First-principles data

HSE06@PBE run on B6N5As (Cm), P = 12 GPa finished: calculated band gap = 1.3 eV
PBEsol run on cobalt metastannate (R-3) (remark: not the ground state) finished: cell volume per atom = 11 Å3/atom
HSE06 run on Sn4Si (R-3m) finished: calculated band gap = 0.0 eV
PBEsol run on Zn2AsI (R3m), biaxial ε∥ = -1%, (0001) plane finished: cell volume per atom = 26 Å3/atom
MACE-MPA-0 (machine-learned potential) run on Zn2CuAg (P4/mmm), uniaxially strained by +3% along [110] finished: strain-induced change in total energy = 2.030 meV atom⁻¹, applied uniaxial stress (σ > 0 for tension) = 1.596 GPa
optB88-vdW run on PtTe (R-3m), biaxial ε∥ = -3.6%, (10-10) plane finished: cell volume per atom = 23 Å3/atom; vs lab value: unstrained PtTe (R-3m): volume = 22.65 Å³/atom (diffraction)
PBE run on spinel cadmium chromium sulfide (Fd-3m), at the lattice parameters of MnCr2S4 finished: net magnetic moment μ = 0.9 μB per atom; vs lab value: unstrained CdCr2S4 (spinel, Fd-3m): saturation moment per atom = 0.86 μB
PBE run on Ni2Pd3Sb2 (Ibam) finished: net magnetic moment μ = 0.0 μB per atom
PBE+D3(BJ) run on 2H-tantalum(IV) sulfide (P63/mmc) (remark: without LO-TO splitting) finished: highest-frequency Γ mode without LO–TO splitting = 398 cm^-1; vs lab value: highest zone-centre phonon = 400 cm⁻¹ (2H, Raman spectroscopy)
PBEsol run on NiFe2Ru (P4/mmm), uniaxially strained by +2% along [001] finished: cell volume per atom = 12 Å3/atom
GW (G0W0@PBE) run on ScAlB2N4 (Pm) finished: calculated Eg (direct) = 3.744 eV
PBEsol run on pyrochlore indium germanate, P = 2 GPa finished: calculated Eg (direct) = 1.464 eV; vs lab value: In2Ge2O7 (C2/m) at ambient pressure: band gap = 4.43 eV